| Compound | Symmetry | Case | Theory | Remark | Result | expt. |
|---|---|---|---|---|---|---|
| TiMoSe4 | - | sheet | PBE | - | calculated energy gap 0.00 eV | - |
| VPt2Si3 | Pmc21 | -2.4% biaxial strain in the (001) plane | r2SCAN | - | volume 13.8 A^3/atom | - |
| Mo2Se3Te | P3m1 | - | HSE06@PBE | - | calculated min. direct gap 1.691 eV | Mo2Se3Te (alloy, P63/mmc): optical gap = 1.42 eV (1 layer, photoluminescence peak) |
| SnSiO4 | Cmmm | at 3 GPa | r2SCAN | - | directionally averaged hole effective mass (harmonic mean) 1.355 m0 | - |
| Li3BiO4 | Pmn21 | - | PBEsol | - | calculated energy gap 1.36 eV | - |
| rock-salt ZrN | Fm-3m | -3% biaxial strain in the (001) plane | PBEsol | - | electronic density of states near the Fermi level (within about 0.2 eV) 0.311 states/eV per atom; average band velocity magnitude at EF 10.48 10⁵ m/s; E_strained − E_unstrained 49.24 meV per atom; average in-plane stress (tensile positive) -23.72 GPa | - |
| wurtzite AlN | P63mc | - | PBEsol | - | frequency of the lowest Γ-point optical mode (negative values denote imaginary frequencies) 235.4 cm^-1; orientationally averaged electronic relative permittivity εr,∞ 4.564; n_avg (long-wavelength limit, mean over directions) 2.136; refractive index difference ne − no 0.054 | electronic permittivity = 4.6, refractive index = 2.1 (infrared) |
| L12 LaPd3 | Pm-3m | -2% biaxial strain in the (001) plane | PBEsol | without LO-TO splitting | highest phonon wavenumber at q = 0 (without LO–TO splitting) 171 cm^-1 | - |